DFT results

r2SCAN with independent particles and HSE06's gap, where absorption reaches 1 per μm run on monoclinic SnWO4 (space group P2/c, #13) (remark: by direct transitions alone, 0.07 eV above the indirect gap) finished: photon energy at which absorption reaches 1 per μm = 3.17 eV
r2SCAN+rVV10 run on tetragonal Tl2TeBr6 (space group P4/mnc, #128) finished: energy of formation = -0.68 eV/atom
r2SCAN meta-GGA run on hexagonal Zr3Mo2Si3B (space group P6_3/mcm, #193) finished: net moment = 0.00 μB/atom
r2SCAN meta-GGA run on KSnC3Sb (space group P-3m1) finished: phonon-limited resistivity at 300 K = 15.6 μΩ cm
r2SCAN meta-GGA run on orthorhombic TiGeO4 (space group Pmn2_1, #31) finished: static permittivity = 53.6
r2SCAN meta-GGA run on orthorhombic Ba2ZrS4 (space group Cmce, #64) finished: net moment = 0.00 μB/atom
GW (G₀W₀@r2SCAN) run on rhombohedral ordered Ga1.5Al0.5O3 (space group R3, #146), start: r²SCAN finished: computed band gap = 6.08 eV; vs measured: Ga1.5Al0.5O3 (alloy, monoclinic beta, C2/m): band gap = 5.15 eV (film, XPS energy loss onset)
r2SCAN meta-GGA run on monoclinic SrLaBr5 (space group P2_1/c, #14) finished: net moment = 0.00 μB/atom
r2SCAN+D4 run on orthorhombic SiPCl (space group Pnnm, #58) finished: energy of formation = -0.70 eV/atom
r2SCAN meta-GGA run on SrRuP (space group P4/nmm) finished: phonon-limited resistivity at 300 K = 33.8 μΩ cm
r2SCAN meta-GGA run on hexagonal BaTlSn4 (space group P6/mmm, #191) finished: energy of formation = -0.29 eV/atom
HSE06 hybrid DFT run on Rb2KGe3Cl9 (space group P3c1) finished: computed least direct gap = 4.02 eV
r2SCAN meta-GGA run on tetragonal PrPd4Ag5 (space group P4/mmm, #123) finished: volume = 17.5 Å³/atom
r2SCAN, of the electrons alone, at long wavelengths run on orthorhombic NaBF4 (space group Pmn2_1, #31) finished: refractive index = 1.320, birefringence = 0.004; vs measured: NaBF4 (ferruccite): refractive index = 1.3012 (at 589 nm, orthorhombic)
r2SCAN+rVV10 run on monoclinic Tl2Ge2Te3 (space group C2, #5) finished: density = 7.14 g/cm³, energy above competing phases = 91 meV/atom, cohesive energy = 3.03 eV/atom
r2SCAN+rVV10 run on triclinic Zr(SCN)2S (space group P1, #1) finished: density = 2.45 g/cm³, cohesive energy = 5.41 eV/atom